formula & space group & case & theory & remark & result & measured \\
\hline
BiNa6P & P-3m1, #164 & 2/2 SL & PET-OMat-S (machine-learned potential) & - & G_VRH 9.84 GPa; Hill Young's modulus EH 25.08 GPa & - \\
CdHg2S6Zn3 & Cm, #8 & - & MACE-MPA-0 (machine-learned potential) & - & G_VRH 21.61 GPa; Hill Young's modulus EH 57.57 GPa; max. Γ phonon freq. (computed cell) 302.8 cm^-1; ν_VRH 0.332; polycrystalline longitudinal sound velocity 4.010 km s⁻¹; polycrystalline shear wave velocity 2.012 km s⁻¹ & - \\
BaLaSi4 & P6/mmm, #191 & - & PET-OMAD-S (machine-learned potential) & - & G_VRH 29.13 GPa; Hill Young's modulus EH 75.37 GPa; elastic constant C11 90.15 GPa; elastic constant C12 59.48 GPa; elastic constant C13 37.08 GPa; elastic constant C33 101.7 GPa & - \\
ordered Ta0.5Nb0.5WGeSi3 & Pc, #7 & 2/2 SL & PET-MAD-S 1.6 (machine-learned potential) & - & G_VRH 147.1 GPa; Hill Young's modulus EH 341.8 GPa; ν_VRH 0.162; polycrystalline longitudinal sound velocity 6.278 km s⁻¹; polycrystalline shear wave velocity 3.988 km s⁻¹; Debye temperature derived from elastic moduli 538.0 K & - \\
FeMnNi & I4mm, #107 & - & MEAM (force field) & - & G_VRH 53.94 GPa; Hill Young's modulus EH 145.6 GPa; elastic constant C11 263.9 GPa; elastic constant C12 83.65 GPa; elastic constant C13 136.4 GPa; elastic constant C33 210.9 GPa & FeMnNi (alloy, Fm-3m): shear modulus 76.1 GPa (293 K) \\
BeBrCl & Ima2, #46 & 1/1 SL & SevenNet-0+D3(BJ) (machine-learned potential) & - & G_VRH 7.19 GPa; Hill Young's modulus EH 17.67 GPa; ν_VRH 0.229 & - \\
AgPb & P4/mmm, #123 & 1/1 SL & PET-OMat-S (machine-learned potential) & doubtful & G_VRH 5.75 GPa; Hill Young's modulus EH 16.58 GPa; ν_VRH 0.441 & - \\
Ag2Au2Pt & P2/c, #13 & 2/2 SL & EAM (force field) & - & G_VRH 35.97 GPa; Hill Young's modulus EH 99.93 GPa; ν_VRH 0.389; polycrystalline longitudinal sound velocity 3.477 km s⁻¹; polycrystalline shear wave velocity 1.482 km s⁻¹; Debye temperature derived from elastic moduli 196.6 K & - \\
ordered GaAs0.25P0.25Sb0.5 & P-4m2, #115 & 1/1 SL & GGA-PBE & doubtful & G_VRH 28.91 GPa; Hill Young's modulus EH 73.61 GPa; elastic constant C11 86.04 GPa; elastic constant C12 38.54 GPa; elastic constant C13 37.13 GPa; elastic constant C33 88.72 GPa & - \\
AsGaInN & P3m1, #156 & - & PET-OMat-S (machine-learned potential) & - & G_VRH 13.80 GPa; Hill Young's modulus EH 38.73 GPa; elastic constant C11 68.10 GPa; elastic constant C12 59.28 GPa; elastic constant C13 57.98 GPa; elastic constant C33 151.0 GPa & - \\
Fe2PtNi & P4/mmm & - & EAM (force field) & - & G_VRH 41.85 GPa; Hill Young's modulus EH 116.2 GPa; elastic constant C11 184.0 GPa; elastic constant C12 168.5 GPa; elastic constant C13 161.1 GPa; elastic constant C33 212.9 GPa & - \\
rutile tin(IV) oxide & P4_2/mnm, #136 & - & GGA-PBE & - & G_VRH 86.18 GPa; Hill Young's modulus EH 222.2 GPa; elastic constant C11 214.6 GPa; elastic constant C12 143.8 GPa; elastic constant C13 129.8 GPa; elastic constant C33 384.0 GPa & shear modulus 101.67 GPa (rutile, 298 K, Hill average from single-crystal constants, ultrasonic pulse), Young's modulus 233 GPa, C11 261.7 GPa (single crystal), C12 177.2 GPa (single crystal), C13 156 GPa (single crystal, ultrasonic pulse superposition), C33 449.6 GPa (cassiterite (rutile structure), 298 K) \\
ordered CdTe0.25S0.25Se0.5 & P3m1, #156 & 1/1 SL & GGA-PBEsol & doubtful & G_VRH 11.45 GPa; Hill Young's modulus EH 31.91 GPa; elastic constant C11 64.92 GPa; elastic constant C12 47.30 GPa; elastic constant C13 37.10 GPa; elastic constant C33 76.38 GPa & - \\
CuPtRuTi & Pmmm, #47 & - & SevenNet-l3i5 (machine-learned potential) & doubtful: it relaxed to a cell whose proportions differ from the given one's by over 8% & G_VRH 56.84 GPa; Hill Young's modulus EH 155.8 GPa; max. Γ phonon freq. (computed cell) 210.3 cm^-1; ν_VRH 0.371; polycrystalline longitudinal sound velocity 4.836 km s⁻¹; polycrystalline shear wave velocity 2.193 km s⁻¹ & - \\
elemental silicon-I & - & - & Tersoff (force field) & - & G_VRH 51.68 GPa; Hill Young's modulus EH 131.8 GPa; elastic constant C11 142.5 GPa; elastic constant C12 75.38 GPa; elastic constant C44 69.02 GPa & shear modulus 66.2 GPa, Young's modulus 160 GPa (roughly), C11 165.6 GPa (cubic, single crystal), C12 63.9 GPa (diamond, 300 K), C44 79 GPa (diamond, single crystal, 298 K, p-type, 160 ohm cm, Debye-Sears effect) \\
Au3CuSn2Sb2 & P2/m & 1 + 1 superlattice & PET-OMAD-S (machine-learned potential) & - & G_VRH 23.02 GPa; Hill Young's modulus EH 63.59 GPa; max. Γ phonon freq. (computed cell) 186.6 cm^-1; ν_VRH 0.382; polycrystalline longitudinal sound velocity 3.332 km s⁻¹; polycrystalline shear wave velocity 1.459 km s⁻¹ & - \\